Computed values

We ran DFT (PBEsol) on AlB2-type HfB2 in P6/mmm (+1.5% biaxial strain in the (10-10) plane) and found that its volume per atom is 10.0 Å^3/atom. When unstrained HfB2 (P6/mmm) is measured, the volume is 9.90 Å³/atom (diffraction).
We ran r2SCAN meta-GGA on ordered TaW0.5Mo0.5C2 in #25 and found that its volume per atom is 10.9 Å^3/atom.
When Ti2ZnGa in #123 is calculated with DFT (PBEsol), the formation energy per atom is -0.38 eV/atom.
We ran GFN1-xTB (tight binding) on ordered Sn0.5Ge0.5 in #156 and found that its volume per atom is 28.6 Å^3/atom.
We ran HSE06 hybrid DFT on ScLa2Y in #119 (remark: without LO-TO splitting) and found that its maximum zone-center phonon frequency (no LO-TO splitting) is 144 cm-1.
When NaSrInF6 in #149 is calculated with DFT (PBEsol), the εs is 6.6.
We ran HSE06 hybrid DFT on ordered Mg0.4Cd0.2Zn0.4Se in #160 and found that its volume per atom is 25.6 Å^3/atom.
We ran OFR2 on Mg2Ni in #12 and found that its volume per atom is 16.1 Å^3/atom. As measured, Mg2Ni (P6222) has a volume of 17.25 Å³/atom (diffraction).
When ZnHfO3 in R3c is calculated with vdW-DF2, the formation energy per atom is -2.96 eV/atom.
When ordered Cs0.5K0.5H2N in #6 is calculated with r2SCAN meta-GGA, the average electron effective mass is 0.45 m_e.
We ran r2SCAN meta-GGA on ZrNbAl4 in F-43m and found that its electron-phonon coupling parameter is 0.284 and its electron mean free path (EMFP) at 300 K is 9.184 nm.
We ran r2SCAN meta-GGA on LaPtSbO6 in #149 (+0.8% biaxial strain in the (0001) plane) and found that its εs is 13.4.